Simulation summary

| Formula | Symmetry | Case | Functional | Remark | Result | expt. |
|---|---|---|---|---|---|---|
| D022 TiAl3 | - | at 6 GPa | r2SCAN | - | computed E_gap 0.00 eV | TiAl3 (phase not stated) at ambient pressure: band gap = 0 eV (metallic, no gap) |
| AlB2-type ZrB2 | - | - | PET-OMat-S (machine-learned potential) | - | V/N 10.3 A^3/atom | volume = 10.18 Å³/atom (diffraction) |
| Al3As2Sb | P3m1 | +0.5% biaxial strain in the (10-10) plane | PBEsol+D3(BJ) | - | hole eff. mass (directional harmonic avg.) 0.223 m0 | - |
| CSi3 | P-4m2, #115 | strained +2.25% in shear between [100] and [001] | PBEsol | - | mean nearest-neighbour distance 2.044 Å; minimum first-shell distance around Si 1.969 Å; largest Si–ligand distance in the first coordination shell 2.285 Å | - |
| Fe3Co5 | Pmm2, #25 | - | LDA | doubtful: it includes the strain energy of another functional's geometry | ΔH_f 0.12 eV/atom | - |
| NaFeAs | P4/nmm, #129 | +2% uniaxial strain parallel to [001] | r2SCAN | doubtful | computed E_gap 0.00 eV | - |
| Co2Ni3Cu3 | P4mm, #99 | - | EAM (force field) | - | lowest optical phonon frequency at Γ (imaginary shown as negative) 73.35 cm⁻¹ | - |
| Mg2ZnO3 | P-3m1, #164 | -2.4% uniaxial strain parallel to [0001] | r2SCAN | - | lowest optical phonon frequency at Γ (imaginary shown as negative) 152.6 cm⁻¹; average ε_∞ 3.445; n_∞ (orientational average) 1.856; birefringence (n_e − n_o) -0.035 | - |
| Sr2PtPd3As4 | Cm, #8 | (001) in-plane biaxial strain of +2.4% | PBE | - | V/N 21.3 A^3/atom | - |
| ordered Nb0.5Ta0.5W | P2/m, #10 | (001) in-plane biaxial strain of -0.8% | PBE | - | DOS within ~0.2 eV of E_F 0.722 states/eV per atom; average Fermi velocity 5.561 10⁵ m/s; average in-plane stress (tensile positive) -2.318 GPa | - |
| MgTiHg6 | P-6m2, #187 | - | PET-OMat-S (machine-learned potential) | - | C44 13.28 GPa; ν_H 0.379; polycrystalline longitudinal elastic wave velocity v_l 2.406 km s⁻¹; polycrystalline shear wave velocity 1.061 km s⁻¹; elastic Debye temperature θ_D 127.5 K | - |
| IrFeCoSi | F-43m, #216 | - | MACE-MPA-0 (machine-learned potential) | without LO-TO splitting | highest Γ-point phonon frequency 280 cm⁻¹ | - |
| Pb2NbSnO6 | P4mm | - | PBEsol | - | ΔH_f -1.79 eV/atom | - |
| Ta2O5 | Pmm2, #25 | (001) in-plane biaxial strain of +1.2% | PBE0@PBE | - | computed E_gap 4.45 eV | unstrained Ta2O5 (phase not stated): band gap = 3.9 eV |
| CaZn3O4 | R3m, #160 | -2.4% uniaxial strain parallel to [11-20] | rigid-ion Morse (force field) | - | strain energy -7.928 meV/atom; σ (uniaxial, tension positive) -0.235 GPa | - |
| PtNi2Al3 | Fmm2, #42 | +1.2% uniaxial strain parallel to [100] | PBEsol | - | DOS within ~0.2 eV of E_F 0.393 states/eV per atom; strain energy 1.195 meV/atom; σ (uniaxial, tension positive) 2.469 GPa | - |
| Pt3NiGe2Si2 | Pm, #6 | - | PBEsol | - | a-axis length 5.523 Å; unit-cell parameter b 7.184 Å; unit cell dimension c 5.991 Å; mass per unit volume 11.81 g/cc; mean nearest-neighbour distance 2.401 Å; lattice parameter β (conventional cell) 90.03 degrees | - |
| TaNbWC3 | P3m1, #156 | -1.5% uniaxial strain parallel to [0001] | PBEsol | - | strain energy 3.201 meV/atom; σ (uniaxial, tension positive) -6.349 GPa | - |
| TaW2MoS8 | P3m1, #156 | - | r2SCAN+D3(BJ) | - | V/N 18.3 A^3/atom | - |
| Bi4Ti3O12 | C2/m | - | optB88-vdW | - | effective mass of electrons 0.44 m0 | - |
| ordered In0.5Al0.5As0.75Sb0.25 | Pm, #6 | - | r2SCAN | - | effective mass of electrons 0.07 m0 | - |
| LiAgCl3 | R3c | - | PBEsol | - | DOS within ~0.2 eV of E_F 0.531 states/eV per atom | - |
| CaB6 | Pm-3m, #221 | - | PBEsol | - | a-axis length 4.129 Å; mass per unit volume 2.475 g/cc; mean nearest-neighbour distance 1.861 Å | a = 4.15 Å (CaB6 type (D21)), density = 2.45 g/cm³ |
| GeC5Si2 | Cm, #8 | - | HSE06@PBE | - | computed smallest valence-to-conduction band gap at the same k-point 2.674 eV | - |